Computed values

Compound & Space group & System & Theory & Remark & Result \\
\hline
ULiCsF₈ & I4̄ & - & r2SCAN & - & depth of the hole polaron level 3.96 eV; self-trapped hole (STH) binding energy 2.00 eV; energy barrier for small-polaron hopping of holes 0.624 eV \\
Pa₃RhSr₈F₄₄ & P1 & - & r2SCAN & - & ΔHf -3.26 eV/atom \\
WCdMg₂O₆ & R3 & - & a hybrid's calculation of manganese's light (HSE06 ΔSCF on r²SCAN+U's structure, scaled to measurement) & - & Mn²⁺ emission energy 1.616 eV \\
α-SrCN2 & Pnma & - & r2SCAN & - & net magnetization 0.00 μB per atom \\
Ta₃ScO₉ & C2/c & - & r²SCAN+rVV10 & - & net magnetization 0.00 μB per atom \\
Y₃Ca & P6₃/mmc & - & r2SCAN & - & theoretical Eg 0.00 eV \\
ilmenite-type ZnGeO3 & R-3 & interstitial Li & a hydrogen-like model (on r²SCAN's band mass) & a hydrogen-like estimate & donor energy level below the bottom of the conduction band 0.02 eV; deepest defect transition level, from the nearer of the VBM and CBM 0.02 eV \\
NiFe₂B & I4̄ & - & r2SCAN & - & ΔHf -0.16 eV/atom \\
CuSi₃₁B₁₆P₁₆ & C2 & - & r2SCAN & the magnetic order is undecided & site magnetic moment (max.) 0.07 μB; saturation magnetic polarisation Js 0.01 T \\
CuSc₂Ge & P2₁/m & (012)-oriented surface & r2SCAN & - & γ_surf 1.22 J/m2 \\
Zn₂₄Hg₇MgSe₃₂ & Cm & - & HSEsol & - & ΔHf -0.75 eV/atom \\
Tl₂MgGd & P4/mmm & - & r2SCAN & - & site magnetic moment (max.) 7.30 μB; saturation magnetic polarisation Js 0.00 T; absolute DOS spin polarization at EF 0.00 %; energy of the lowest non-ferromagnetic order relative to the ferromagnetic state -49 meV per magnetic atom \\
TaHfC & P3m1 & - & r2SCAN & the magnetic order is undecided & net magnetization 0.12 μB per atom \\
Cu4Al3Sb(SO4)8 & C2/m & (11-1) surface & r2SCAN & - & γ_surf 0.31 J/m2 \\
SnZn₂SiN₄ & Pmn2₁ & Mn dopant on a Sn site & r²SCAN, against HSE06's band edges & - & donor energy level below the bottom of the conduction band 1.41 eV; acceptor ionization energy 1.73 eV; deepest defect transition level, from the nearer of the VBM and CBM 1.14 eV \\
GaCdON & Pca2₁ & Ge dopant on an O site & r²SCAN, against HSE06's band edges & - & defect emission peak energy 0.21 eV; classical barrier for nonradiative carrier capture 0.02 eV \\